{"compound": "GeC5", "space_group": "P3m1", "system": "+1.2% biaxial strain in the (0001) plane", "method": "GFN1-xTB (tight binding)", "volume [Å³/atom]": 7.7}
{"compound": "rhombohedral ordered CdS0.5Se0.5", "space_group": "R-3m", "method": "MACE-MPA-0 (machine-learned potential)", "volume [Å³/atom]": 22.3}
{"compound": "hexagonal diamond Sn", "space_group": "P63/mmc", "system": "-3% biaxial strain in the (11-20) plane", "method": "PBE", "volume [Å³/atom]": 35.4, "experiment": "unstrained Sn (I41/amd): volume = 27.05 Å³/atom (diffraction)"}
{"compound": "monoclinic Ge2Sc2S2Te3", "space_group": "Cm", "system": "under an applied pressure of 6 GPa", "method": "r²SCAN", "volume [Å³/atom]": 23.6}
{"compound": "tetragonal TlMgAg4La2", "space_group": "P4/mmm", "method": "PET-MAD-S 1.6 (machine-learned potential)", "volume [Å³/atom]": 23.8}
{"compound": "K2NiF4-type Ca2SiO4", "system": "(110)-plane biaxial strain: -1%", "method": "rigid-ion Morse (force field)", "volume [Å³/atom]": 10.8, "experiment": "unstrained Ca2SiO4 (P21/c): volume = 12.36 Å³/atom (diffraction)"}
{"compound": "InAlPAs", "space_group": "Pmm2", "system": "-2% uniaxial strain along [100]", "method": "PET-MAD-S 1.6 (machine-learned potential)", "volume [Å³/atom]": 24.0}
{"compound": "orthorhombic PbSi3C4", "space_group": "Amm2", "system": "Imm2 configuration", "method": "GFN1-xTB (tight binding)", "volume [Å³/atom]": 12.5}